Calculations on DyVO4 (space group I41/amd) with DFT-PBEsol yield a lattice constant c of 6.231 Å. When it is measured, a = 7.145, c = 6.31 Å (zircon type).
Calculations on CdI2-type vanadous chloride with DFT-PBE yield a lattice constant c of 6.888 Å. As measured, VCl2 (P-3m1) has c = 5.83 Å.
Calculations on chalcopyrite silver thioaluminate (space group I-42d, No. 122) with DFT-r2SCAN yield a lattice constant c of 10.351 Å. As measured, it has a = 5.707, c = 10.28 Å (chalcopyrite, 298 K).
With DFT-r2SCAN, we obtain for hcp Y (space group P63/mmc) a lattice constant c of 5.885 Å. In the lab, it shows a = 3.65, c = 5.73 Å (293 K).
Calculations on bismuth oxyselenide (space group I4/mmm, No. 139) with DFT-HSE06 yield a lattice constant c of 12.238 Å. Measurements on it find a = 3.88, c = 12.16 Å (tetragonal layered).
Calculations on tetragonal perovskite barium metatitanate with DFT-PBEsol yield a lattice constant c of 4.046 Å. In the lab, BaTiO3 (P4mm) shows a = 3.992, c = 4.036 Å (tetragonal perovskite, 298 K).
With DFT-r2SCAN, we obtain for hexagonal ReB2 (space group P63/mmc) a lattice constant c of 7.462 Å. In experiments on it, a = 2.9, c = 7.478 Å (hexagonal, powder).
Calculations on Zn₂In₂S₅ (space group R3m, No. 160) with DFT-r2SCAN yield a lattice constant c of 45.757 Å. Experimentally, it has a = 3.85, c = 46.27 Å (IIIa, 300 K).
Calculations on siderite (iron(II) carbonate) (space group R-3c, No. 167) with DFT-r2SCAN yield a lattice constant c of 15.277 Å. Experimentally, it has a = 4.68, c = 15.36 Å.
Calculations on pyrophanite (MnTiO3) (space group R-3) with DFT-PBE yield a lattice constant c of 14.322 Å. Experimentally, it has c = 14.283 Å (ilmenite, 298 K).
With DFT-r2SCAN, we obtain for alpha-pentatantalum trisilicide a lattice constant c of 11.864 Å. Experiment gives it a = 9.862, c = 5.05 Å (W5Si3 type (D8m)).
Calculations on Tl6SeI4 (space group P4/mnc) with DFT-r2SCAN yield a lattice constant c of 9.845 Å. Measurements on it find a = 9.18, c = 9.68 Å.
With DFT-r2SCAN, we obtain for hcp Sc (space group P63/mmc) a lattice constant c of 5.337 Å. Experiment gives Sc (P63/mmc) a = 3.309, c = 5.268 Å (hexagonal close packed, 298 K, average of several determinations).
Calculations on NdB4 (space group P4/mbm) with DFT-r2SCAN yield a lattice constant c of 4.118 Å. In experiments on NdB4 (P4/mbm), a = 7.219, c = 4.102 Å (tetragonal).
Calculations on orthorhombic palladium disulfide with DFT-PBEsol yield a lattice constant c of 7.528 Å. As measured, it has a = 5.46, b = 5.541, c = 7.531 Å (powder, on the paper's own axes).
Calculations on CaZn₂P₂ (space group P-3m1, No. 164) with DFT-r2SCAN yield a lattice constant c of 6.815 Å. In experiments on it, a = 4.038, c = 6.836 Å (CaAl2Si2 type, X-ray diffraction).
With DFT-PBE, we obtain for 3R-ZrCl2 (space group R3m) a lattice constant c of 22.576 Å. Experiment gives it a = 3.382, c = 19.378 Å (3-layer polytype, single crystal, single-crystal X-ray diffraction).
Calculations on NbIr (space group P4/mmm) with DFT-r2SCAN yield a lattice constant c of 3.870 Å. In experiments on it, a = 2.85, c = 3.861 Å (diffraction).
With DFT-r2SCAN, we obtain for 2H graphite (carbon) a lattice constant c of 7.065 Å. When it is measured, a = 2.46, c = 6.71 Å (graphite, pyrolytic graphite).
With DFT-r2SCAN, we obtain for β-strontium carbodiimide a lattice constant c of 15.086 Å. In experiments on it, a = 3.973, c = 15.028 Å (293 K, diffraction).
With DFT-PBEsol, we obtain for CdI2-type iron diiodide a lattice constant c of 6.700 Å. Experiment gives FeI2 (P-3m1) a = 4.048, c = 6.764 Å (CdI2 type).
With DFT-PBEsol, we obtain for sodium indate (space group R-3m, No. 166) a lattice constant c of 16.394 Å. Experimentally, NaInO2 (R-3m) has a = 3.235, c = 16.35 Å (CsCl2I type).
Calculations on rhombohedral tetraboron carbide (space group R-3m, No. 166) with DFT-HSE06 yield a lattice constant c of 12.031 Å. In experiments on it, c = 12.12 Å (rhombohedral, hexagonal axis).
Calculations on Nd₁₀OSe₁₄ (space group I4₁/acd, No. 142) with DFT-PBE yield a lattice constant c of 20.849 Å. In the lab, Nd10OSe14 (I41/acd) shows a = 15.598, c = 20.629 Å (293 K, diffraction).
Calculations on AlB2-type lutetium diboride with DFT-r2SCAN yield a lattice constant c of 3.699 Å. Experiment gives LuB2 (P6/mmm) a = 3.246, c = 3.704 Å (hexagonal).
Calculations on smithsonite (zinc(II) carbonate) with DFT-r2SCAN yield a lattice constant c of 14.963 Å. Experiment gives it a = 4.653, c = 15.026 Å (smithsonite).
With DFT-r2SCAN, we obtain for LaCoGe3 (space group I4mm) a lattice constant c of 9.850 Å. When it is measured, a = 4.35, c = 9.868 Å (diffraction).
Calculations on Ti₂Ga (space group P6₃/mmc, No. 194) with DFT-PBEsol yield a lattice constant c of 5.384 Å. Experimentally, it has c = 5.501 Å (B8_2 (Ni2In type)).
With DFT-HSE06, we obtain for scheelite SrWO4 (space group I41/a) a lattice constant c of 12.000 Å. In experiments on it, a = 5.4, c = 11.9 Å (tetragonal).
Calculations on Ruddlesden-Popper distrontium titanate (space group I4/mmm, No. 139) with DFT-PBEsol yield a lattice constant c of 12.496 Å. In the lab, Sr2TiO4 (I4/mmm) shows a = 3.88, c = 12.6 Å (K2NiF4 type, X-ray diffraction).
With DFT-r2SCAN, we obtain for manganese selenophosphate (space group R-3, No. 148) a lattice constant c of 20.977 Å. Experimentally, it has a = 6.394, c = 20.019 Å (100 K).
Calculations on romarchite (tin(II) oxide) with DFT-HSE06 yield a lattice constant c of 5.069 Å. In experiments on it, c = 4.816 Å (litharge type (B10)).